First-principles data

hexagonal AgAuCs6O2 [P-6m2, hexagonal] / AM05 / volume per atom: 38.6 Å³ per atom
monoclinic MoO8V2 [C2/m, monoclinic], under 2 GPa pressure / PET-OMAD-S (machine-learned potential) / volume per atom: 12.3 Å³ per atom [experimental value: MoO8V2 (Cmm2) at ambient pressure: volume 13.18 Å³/atom (diffraction)]
CsGeS3 [P-1] / DFT-r2SCAN / volume per atom: 29.7 Å³ per atom
monoclinic Mn3O8Te [P2, monoclinic] / DFT-r2SCAN / volume per atom: 10.2 Å³ per atom
tetragonal ClLuO4Sb2 [P4/mmm, tetragonal] / DFT-r2SCAN / volume per atom: 15.3 Å³ per atom
tetragonal CuFeGa2Ir2Ti2 [P-4m2, tetragonal], (001) plane strained biaxially by -1% / BEEF-vdW / volume per atom: 14.0 Å³ per atom
orthorhombic BaCuZn2 [Cmcm, orthorhombic], uniaxial [100] strain of -0.75% / DFT-r2SCAN / volume per atom: 22.7 Å³ per atom
monoclinic C2N2S2Zn [C2/m, monoclinic], under 0.5 GPa pressure / LDA+U / volume per atom: 15.0 Å³ per atom